Computed values

formula, symmetry, system, measured, method, remark, result
ZrGeTe4, Cmc21, "(1 1 0) surface, 7.7 Å film", -, PBE, -, surface energy per unit area 0.49 J/m2
1T-TiSe2, P-3m1, "neutral Ti vacancy, 27-atom cell, Ti-rich", -, LDA, -, ΔE_f 5.65 eV
2H-Ge, -, "(11-20) surface, 6.0 Å film, hydrogen-capped", -, PBEsol, -, computed bandgap 1.90 eV
4H-SiC, -, "neutral vacancy on the carbon sublattice (site 2 of 2), 72-atom cell", -, r²SCAN, -, net spin magnetization integrated over the cell 2 μ_B; maximum local spin moment 0.100 μ_B
W2MoC3, P-6m2, "neutral Mo-on-W antisite, 24-atom cell, from the pure elements", -, LAK, doubtful: it includes the strain energy of another functional's geometry, ΔE_f -0.01 eV
Sn3Ge4SeTe6, Cm, "gallium atom occupying a germanium lattice site (site 1 of 4), 1 in 12", -, rev-vdW-DF2, -, computed largest gap near E_F 0.305 eV; computed occupied-unoccupied gap 0.000 eV
SiGe, P1, -, "Si0.5Ge0.5 (alloy, amorphous): optical gap 1.43 eV (film, hydrogenated a-Si,Ge:H, about 50 at.% Ge, magnetron sputtered, Tauc plot)", HSE06, -, computed largest gap near E_F 1.185 eV; computed occupied-unoccupied gap 1.185 eV
AgP2, P21/c, "(0 0 1) surface, 14.5 Å film", -, PBE+D3, -, computed bandgap 0.30 eV
SnSi5, I-4m2, -, -, PBEsol, without LO-TO splitting, top zone-centre optical mode 477 cm⁻¹
ordered Al0.5In0.5N, R-3m, "(11-20) surface, 9.2 Å film", -, r²SCAN, doubtful: it includes the strain energy of another functional's geometry, surface energy per unit area 2.00 J/m2
corundum-type In2O3, R-3c, "(0001) surface, 9.8 Å film", In2O3 (Ia-3): ionisation energy 8.15 eV, PBE, -, IP 6.42 eV
NaCuHf2Se5, Cmcm, -, volume 23.10 Å³/atom (diffraction), MACE-MPA-0+D3(BJ) (machine-learned potential), -, average volume per atom 22.2 Å3/atom